zinc-blende BP (F-43m), -3% uniaxial strain along [110]
functional: r2SCAN meta-GGA
calculated band-gap energy: 1.06 eV
lab value: unstrained BP (F-43m): band gap 2.0 eV (300 K)

InNaO (P4/mmm, No. 123), under biaxial strain of -1.2% in the (001) plane
functional: PET-OMAD-S (machine-learned potential)
average volume per atom: 16.4 Å3/atom

FeV4TaO12 (Cmmm, No. 65)
functional: PET-OMat-S (machine-learned potential)
remark: not the ground state
G_VRH: 101.2 GPa
VRH Young's modulus: 262.6 GPa
Poisson's ratio from the Hill-averaged bulk and shear moduli: 0.298
vL (polycrystal): 8.029 km/s
S-wave velocity of the polycrystalline material: 4.306 km/s
ΘD (elastic): 649.8 K

Ti3Mo3C4Si2 (P3m1, No. 156), under biaxial strain of +1.6% in the (0001) plane
functional: DFT (PBEsol)
a-axis lattice constant: 3.088 Å
lattice parameter c: 17.24 Å
D_calc: 6.247 g/cm³
mean nearest-neighbour distance: 2.196 Å
distance from titanium to the closest atom in its first coordination shell: 2.095 Å
distance from Ti to its farthest first-shell neighbor: 2.193 Å

RuIr (P4/mmm)
functional: DFT (PBE)
average volume per atom: 14.1 Å3/atom

TiTa2V5C4 (P3m1)
functional: DFT (PBEsol)
density of electronic states g(E) within roughly 0.4 eV on either side of the Fermi level: 0.639 states/eV per atom

Mg3Ag4In (R-3m, No. 166), under biaxial strain of -0.5% in the (0001) plane
functional: r2SCAN meta-GGA
density of electronic states g(E) within roughly 0.2 eV on either side of the Fermi level: 0.239 states/eV per atom
E(ε) − E(0): 0.531 meV/atom
direction-averaged in-plane stress σip (positive for tension): -0.886 GPa

Li3Zn (Fm-3m)
functional: revPBE+D3(BJ)
elastic constant C44: 26.53 GPa
Poisson's ratio from the Hill-averaged bulk and shear moduli: 0.335

K3Cl2I (P-6m2, No. 187), external pressure of 8 GPa
functional: DFT-LDA
directionally averaged hole effective mass (harmonic mean): 0.684 m_e

Cr3PtB2C (Cmcm)
functional: DFT (PBE)
formation energy from the elements: -0.10 eV atom⁻¹

WMoS2Se2 (P3m1, No. 156), uniaxially strained by -1% along [11-20]
functional: PET-OMat-S+D3(BJ) (machine-learned potential)
E(ε) − E(0): 1.114 meV/atom
uniaxial tensile stress (negative in compression): -1.948 GPa

GeBi2SeTe3, two-dimensional (2D) nanosheet
functional: DFT (PBE)
remark: doubtful
ionization potential: 5.17 eV

CuScO2 (P-6m2, No. 187), external pressure of 5 GPa
functional: DFT (PBEsol)
average volume per atom: 11.7 Å3/atom
lab value: CuScO2 (P63/mmc) at ambient pressure: volume 12.78 Å³/atom (11 K, diffraction)

YCu4In (F-43m, No. 216)
functional: PET-OMat-S (machine-learned potential)
average volume per atom: 15.8 Å3/atom

Cd4Se2STe (Pmm2, No. 25), uniaxially strained by +3% along [100]
functional: r2SCAN meta-GGA
E(ε) − E(0): 3.330 meV/atom
uniaxial tensile stress (negative in compression): 1.264 GPa

WC-type MoN (P-6m2)
functional: r2SCAN meta-GGA
average volume per atom: 10.1 Å3/atom
lab value: MoN (P63mc): volume 10.01 Å³/atom (diffraction)

Zn6SSe5 (Cm, No. 8)
functional: Stillinger-Weber (force field)
average volume per atom: 22.3 Å3/atom

Al2PAs (R3m), +3.6% biaxial strain in the (0001) plane
functional: DFT (PBEsol)
average volume per atom: 22.8 Å3/atom

NiSiAs (F-43m, No. 216)
functional: WC
density of electronic states g(E) within roughly 0.2 eV on either side of the Fermi level: 0.582 states/eV per atom
Fermi-surface average of vF: 5.830 10⁵ m/s

ScIn2GaO6 (R3)
functional: r2SCAN+D3(BJ)
incompressibility: 193 GPa

ilmenite-type MnNiO3 (R-3, No. 148)
functional: SevenNet-0 (machine-learned potential)
incompressibility: 146 GPa

PtS (P4_2/m, No. 84)
functional: r2SCAN meta-GGA
average volume per atom: 17.2 Å3/atom
lab value: PtS (P42/mmc): volume 18.36 Å³/atom (diffraction)

Cs2NaAuCl6 (I4/mmm), at 1.5 GPa
functional: PBE+D3
remark: doubtful
directionally averaged hole effective mass (harmonic mean): 3.879 m_e

Pb2LaTaO6 (Pmm2)
functional: DFT (PBEsol)
remark: doubtful
directionally averaged hole effective mass (harmonic mean): 1.051 m_e